We ran DFT (PBE) on lithium niobite (P-3m1) (remark: doubtful: it includes the strain energy of another functional's geometry) and found that its heat of formation is -1.95 eV/atom.
We ran CHGNet 0.3.0 (machine-learned potential) on BaCaMn2O6 (P4/mmm) (remark: not the ground state; without LO-TO splitting) and found that its top zone-centre optical mode is 396 1/cm.
We ran DFT (PBE) on Co2Cu (P-3m1) and found that its heat of formation is 0.07 eV/atom.
When alpha-aluminum hydride (under uniaxial strain of +2% in the [0001] direction, other dimensions fixed) is calculated with DFT (PBE), the ΔE vs. the undeformed cell is 1.007 meV per atom and the uniaxial stress (+ tensile, − compressive) is 2.224 GPa.
When BeZn2 (Amm2) is calculated with DFT-LDA, the density of states N(E) averaged over approximately E_F ± 0.2 eV is 0.120 states/eV per atom.
When niobium phosphide (I41md) (under biaxial strain of -2.4% in the (100) plane) is calculated with DFT (PBEsol), the c is 11.02 Å, the theoretical density is 6.802 g/cm^3, the mean NN distance is 2.494 Å, the shortest Nb–neighbor distance in the first coordination shell is 2.481 Å, the maximum first-shell Nb–neighbour separation r_max is 2.509 Å and the lattice strain perpendicular to the (100) planes is 2.131 %. As measured, unstrained NbP (non-centrosymmetric tetragonal, I41md) has a = 3.335, c = 11.379 Å (300 K, powder XRD). As measured, unstrained NbP (tetragonal, I41md) has a density of 6.5 g/cm³ (298 K).
We ran DFT (PBE) on TaSiC2 (R3m) and found that its heat of formation is 0.08 eV/atom.
When CuAgCl2 (P4/mmm) (at the lattice parameters of NaAgCl2) is calculated with DFT (PBE) (remark: without LO-TO splitting), the top zone-centre optical mode is 148 1/cm.
When wurtzite-derived zinc silicon nitride is calculated with PBE0, the calculated E_g (direct) is 5.921 eV.
We ran PET-OMat-S (machine-learned potential) on a 2D sheet of GeGa2Te4 (remark: without LO-TO splitting) and found that its top zone-centre optical mode is 174 1/cm.
When V3Pb (P63/mmc) (+0.5% biaxial strain in the (0001) plane) is calculated with DFT (PBEsol), the V/N is 15.8 Å³ per atom. Experimentally, unstrained V3Pb (Pm-3n) has a volume of 15.04 Å³/atom (diffraction).
When α-LiH2N (I-4) (-4.5% biaxial strain in the (110) plane) is calculated with PET-MAD-S 1.6 (machine-learned potential), the V/N is 7.3 Å³ per atom. Measurements on unstrained LiH2N (I-4) find a volume of 8.15 Å³/atom (diffraction).
We ran DFT (r2SCAN) on AlCu (P4/mmm) (remark: doubtful: it relaxed to a cell whose proportions differ from the given one's by over 8%) and found that its V/N is 12.9 Å³ per atom. Measurements on AlCu (C2/m) find a volume of 14.03 Å³/atom (diffraction).
We ran PET-OMat-S (machine-learned potential) on ordered Zr0.5Ti0.5Si2 (F222) (under biaxial strain of +1.6% in the (010) plane) and found that its ΔE vs. the undeformed cell is 8.345 meV per atom and its mean in-plane stress (negative in compression) is 5.155 GPa.
When MoCoAl10 (R-3) (ε_[1-100] = -1%, uniaxial) is calculated with MACE-MPA-0 (machine-learned potential), the ΔE vs. the undeformed cell is 0.603 meV per atom and the uniaxial stress (+ tensile, − compressive) is -1.323 GPa.
We ran r²SCAN+rVV10 on 4H-ZnS (P63mc) (+0.8% biaxial strain in the (0001) plane) and found that its calculated bandgap is 2.49 eV. Measurements on unstrained ZnS (4H, P63mc) find a band gap of 3.85 eV.
We ran rVV10 on HfPtSi (F-43m) and found that its effective mass of electrons is 1.05 m0.
We ran DFT-LDA on GaBNSb (P3m1) and found that its density of states N(E) averaged over approximately E_F ± 0.2 eV is 0.328 states/eV per atom.
When AgAuI2 (P3m1) is calculated with PET-OMAD-S (machine-learned potential), the frequency of the lowest Γ-point optical mode (negative values denote imaginary frequencies) is 16.94 1/cm.
We ran PET-OMat-S (machine-learned potential) on β-gallium nitride and found that its V/N is 11.8 Å³ per atom. In the lab, GaN (P63mc) shows a volume of 11.52 Å³/atom (diffraction).
We ran mBJ on Sc3Al2InN6 (Pmm2) and found that its orientationally averaged effective hole mass (harmonic average) is 0.529 m0.
We ran PET-MAD-S 1.6 (machine-learned potential) on rutile-type iridium oxide (at 4 GPa) and found that its V/N is 10.5 Å³ per atom. Experimentally, IrO2 (P42/mnm) at ambient pressure has a volume of 10.68 Å³/atom (diffraction).
When HfPt3Te8 (C2/m) is calculated with r²SCAN+rVV10 (remark: doubtful: it relaxed to a cell whose proportions differ from the given one's by over 8%), the bulk modulus B_0 is 31 GPa.
We ran optB88-vdW on Ti6AlSiC4 (P-6m2) and found that its density of states N(E) averaged over approximately E_F ± 0.4 eV is 0.318 states/eV per atom.